Benchmark for LiAlSe2 (Pna21)

Band gap: calculated: HSEsol 4.06 eV; rSCAN 3.77 eV; evGW0 5.21 eV; an optimally tuned hybrid with spin-orbit coupling 5.09 eV; G0W0 with spin-orbit coupling 4.91 eV; TASK 5.15 eV; HSE06 with spin-orbit coupling 4.08 eV; r2SCANh 4.40 eV; DFT-PBEsol 3.05 eV; MGGAC 4.64 eV; DFT-r2SCAN 3.81 eV; DFT-PBE 3.03 eV; DFT-HSE06 4.17 eV; DFT (LDA) 2.93 eV | expt.: 3.6 eV (powder, optical band gap)